Calculated properties

PBEsol predicts that calcite-type magnesium carbonate has a volume of 9 Å³/atom. In the lab, it shows a volume of 9.32 Å³/atom (diffraction).
PBE gives triclinic Mn6TmS8 (space group P1) a volume of 16 Å³/atom.
PBE predicts that tetragonal TiK3F7 (space group P4/mbm) has a volume of 17 Å³/atom.
PBEsol gives TaNbN2 (space group Imm2) a volume of 11 Å³/atom.